Simulation summary

Na2NiF6 (Fm-3m) by GGA-PBE => electron effective mass m* 1.85 m_0
TiGe2O6 (C2), +2.25% biaxial strain in the (001) plane by GGA-PBEsol => longest center-to-vertex distance in the Ti coordination polyhedron 1.809 Å, lattice strain Δd/d_0 of the (001) planes -0.763 %
WMoSe3Te, sheet by GGA-PBEsol => E_form -0.52 eV atom⁻¹
TiZr2S6, two-dimensional crystal, in-plane uniaxial ε = +2.4%, ⊥ shortest lattice translation by GGA-PBE => ionization energy 6.18 eV
cubic perovskite SrTiO3, ε_biax = -1% in the (111) plane by GGA-PBE => calculated energy gap 1.87 eV [experimental value: unstrained SrTiO3 (Pm-3m): band gap 3.2 eV (powder, photoelectrochemical photocurrent spectrum)]
HfMo3N4 (P-3m1), +6.75% shear strain between [1-100] and [0001] by GGA-PBEsol => D(E) averaged from about 0.2 eV below to about 0.2 eV above E_F 0.369 states/eV per atom, E_strain 39.38 meV atom⁻¹, tangential stress 18.27 GPa
NiRu (P4/mmm) by LDA => compression modulus 314 GPa
Zn5SeTe4 (Imm2) by r²SCAN => E_form -0.61 eV atom⁻¹
Ga3AlO6 (Cm), +2% axial strain in the [010] direction by GGA-PBEsol => longest center-to-vertex distance in the Ga coordination polyhedron 2.092 Å, average Poisson strain -0.501 %
Heusler LaAg2In, ε_biax = +0.75% in the (110) plane by MACE-MPA-0 (machine-learned potential) => E_strain 0.608 meV atom⁻¹, average in-plane stress (σ_xx + σ_yy)/2 (tensile > 0) 0.530 GPa
tetradymite-type Sb2SeTe2 (R-3m), ε_biax = +3% in the (0001) plane by PBE+D3(BJ) (remark: without LO-TO splitting) => ω_max(Γ) 169 1/cm [experimental value: unstrained Sb2SeTe2 (rhombohedral tetradymite-type, R-3m): highest zone-centre phonon 168 cm⁻¹ (300 K, polarised micro-Raman)]
In3GaBi4 (Pmm2), ε_biax = +2.4% in the (100) plane by PBE+D4 => D(E) averaged from about 0.2 eV below to about 0.2 eV above E_F 0.294 states/eV per atom, E_strain 3.595 meV atom⁻¹, average in-plane stress (σ_xx + σ_yy)/2 (tensile > 0) 0.653 GPa
Nb2SeTe3, two-dimensional crystal, +1.6% uniaxial strain along the shortest lattice vector, other dimensions fixed by WC => D(E) averaged from about 0.2 eV below to about 0.2 eV above E_F 0.876 states/eV per atom
NbMoSe2S2 (P3m1), P3m1 configuration, 20% heteroatomic pairs by PBE+D3(BJ) => D_calc 5.947 g/cm^3, average nearest-neighbor distance 2.485 Å, cell length a 3.288 Å, c lattice constant 24.50 Å
HfMo2SnO8 (P-4m2) by GGA-PBE (remark: doubtful) => largest local magnetic moment (spin contribution) 1.700 Bohr magnetons
1T-NiTe2, -3% axial strain in the [0001] direction by r²SCAN+rVV10 => atomic volume 22.2 Å³/atom [experimental value: unstrained NiTe2 (P-3m1): volume 22.94 Å³/atom (diffraction)]